Computed values

Compound & Space group & System & Functional & Remark & Result & expt. \\
\hline
ordered Sc₀.₅Al₀.₂₅In₀.₂₅N (010) surface & No. 8 & film 4.7 angstroms in thickness & DFT (PBEsol) & - & electron affinity 3.31 eV & - \\
NbS₂ & No. 194 & - & DFT (PBE) & doubtful & density of states within about 0.4 eV of the Fermi level 0.681 states/eV per atom & - \\
ordered Si₁.₅Ge₀.₅C & No. 4 & - & optB88-vdW & doubtful: it includes the strain energy of another functional's geometry & energy of formation 0.17 eV per atom & - \\
L12 ScAl3 & Pm-3m & neutral N interstitial, 32-atom cell & DFT (PBEsol) & - & density of states within about 0.4 eV of the Fermi level 0.354 states/eV per atom & - \\
CsCl-type CsH & Pm-3m & neutral H vacancy, 32-atom cell & PBE0@PBE & - & calculated widest gap near the Fermi level 2.271 eV; calculated gap between filled and empty levels 1.563 eV; net spin moment of the cell 1 μB; largest spin moment on one atom 0.008 μB & CsH (Fm-3m): band gap = 4.4 eV (at zero pressure) \\
Fe & No. 225 & - & EAM (force field) & - & volume 12.2 Å³ per atom & Fe (Im-3m): volume = 11.77 Å³/atom (300 K, diffraction) \\
Ag₃Li & No. 221 & - & DFT (PBEsol) & doubtful: the cell and its end members may not have kept one structure & energy of mixing from Li and Ag in the Fm-3m structure -132.9 meV/atom & - \\
B19 IrW (001) surface & - & film 9.7 angstroms in thickness & optB86b-vdW & - & work function 5.33 eV & - \\